Computed values

Calculations on MoN2 (P-6m2) (at 10 GPa) with mTASK yield a calculated min. direct gap of 1.410 eV.
Calculations on rhombohedral BeZnS2 (R3m) ((0001) in-plane biaxial strain of -1.6%) with HSE06 hybrid DFT yield a calculated min. direct gap of 4.462 eV.
Calculations on CO2 (R-3m) (at 1.5 GPa) with DD-PBE0 yield a calculated min. direct gap of 12.74 eV.
With HSEsol+SOC, we obtain for rhombohedral CaGeF6 (R-3) (at the lattice parameters of SrGeF6) (remark: doubtful) a calculated min. direct gap of 8.729 eV.
With GW (G₀W₀@r2SCAN), we obtain for Hg2Mg4S3Se3 (P3m1) a calculated min. direct gap of 1.945 eV.
Calculations on Cu3TaS2Te2 (Cmm2) with mTASK yield a calculated min. direct gap of 2.186 eV.
Calculations on trigonal InGa2N3 (P3m1) with ωB97X yield a calculated min. direct gap of 6.275 eV.
With MS1, we obtain for rhombohedral Sn3Si5 (R3m) (P = 4 GPa) a calculated min. direct gap of 0.664 eV.
With DFT (PBEsol), we obtain for tetragonal AlBP2 (P-4m2) a calculated min. direct gap of 0.591 eV.
Calculations on tetragonal Mg2Hg3Te5 (I-4m2) with r2SCAN0 yield a calculated min. direct gap of 1.788 eV.
Measurements on CuCNS (rhombohedral beta-CuCNS, R3m) find a smallest direct gap of 3.84 eV (film, UV-vis absorption). With vdW-DF2, we obtain for 2H beta-CuCNS a calculated min. direct gap of 1.953 eV.
With HSE06 hybrid DFT, we obtain for monoclinic Cs2BaCaZnSe4 (Cm) ((010) in-plane biaxial strain of +2%) a calculated min. direct gap of 2.534 eV.
Calculations on trigonal ZrPt2SSe5 (P3m1) (+2.25% uniaxial strain parallel to [0001]) with HISS+SOC yield a calculated min. direct gap of 1.342 eV.
Experimentally, MgZnO2 (alloy, P63mc) has a band gap of 4.5 eV (film). Calculations on rhombohedral MgZnO2 (R-3m) with PBEsol+D3(BJ) yield a calculated min. direct gap of 3.098 eV.
Calculations on rhombohedral RbYS2 (R-3m) (at the lattice parameters of CsYS2) with SCAN yield a calculated min. direct gap of 3.288 eV.
With HSE06+D3, we obtain for orthorhombic germanium disulfide (Ibam) (at the lattice parameters of SiS2) a calculated min. direct gap of 3.506 eV.
With rev-vdW-DF2, we obtain for RuAl2 (Fddd) (remark: doubtful: the gap is so narrow that the bands may be crossed or inverted) a calculated min. direct gap of 1.186 eV.
Calculations on Ag2Zn2AlGaTe6 (P1) (at 6 GPa) with PBEsol+D3(BJ) yield a calculated min. direct gap of 0.540 eV.
Calculations on cubic Sr2AlAsO6 (Fm-3m) (+1% uniaxial strain parallel to [111]) with DFT (PBEsol) (remark: doubtful: two programs disagree under PBEsol) yield a calculated min. direct gap of 1.279 eV.
With HSE06 hybrid DFT, we obtain for SiS2 (P3221) (at 3 GPa) a calculated min. direct gap of 3.474 eV.
With DD-RSH-CAM, we obtain for trigonal CdZn5S4Se2 (P3m1) (P = 1 GPa) a calculated min. direct gap of 3.164 eV.
With BEEF-vdW, we obtain for tetragonal Ba3PtO4 (I4/mmm) ((001) in-plane biaxial strain of +1%) a calculated min. direct gap of 2.115 eV.
Calculations on LiAlSnS4 (I-4) with HISS yield a calculated min. direct gap of 4.395 eV.
Calculations on tetragonal AuAlS2 (P4_2/m) with TASK yield a calculated min. direct gap of 4.723 eV.